Computed values

Formula	Symmetry	System	Functional	Remark	Result	measured
t-BaSnF4	-	keeping the PbSnF4 lattice	HSE06@PBE	-	calculated smallest direct gap 4.273 eV	-
ScNbO4	Cmmm, #65	[100], [001] shear strain component = +1.2%	SCAN	-	calculated band gap 2.5 eV	ScNbO4 (P2/c): optical gap = 4.8 eV (from a fit with excitons, not a Tauc plot, at room temperature, by diffuse reflectance, on a powder)
ZrO2	P4_2/nmc, #137	pressurized to 7.5 GPa	GGA-PBEsol	without LO-TO splitting	highest zone-center phonon frequency 676 cm⁻¹	ZrO2 (tetragonal, P42/nmc) at ambient pressure: highest zone-centre phonon = 648 cm⁻¹ (powder, Raman spectroscopy)
K2SeBr6	Fm-3m	-	revPBE	-	calculated band gap 1.5 eV	-
NaCl-type CuO	-	-	GGA-PBEsol	doubtful	formation energy -0.5 eV per atom	CuO (monoclinic, C2/c): formation enthalpy = -157.3 kJ/mol
Ni4GeSi3	R3	-0.5% biaxial strain in the (0001) plane	GGA-PBEsol	-	calculated band gap 0.0 eV	-
1T-PtSe2	-	-	LDA	-	lowest optical phonon at the zone centre (negative if imaginary) 169.9 cm⁻¹	-
MoSe2	-	two-dimensional (2D) nanosheet, keeping the NbSe2 lattice	rev-vdW-DF2	-	electron affinity 4.6 eV	-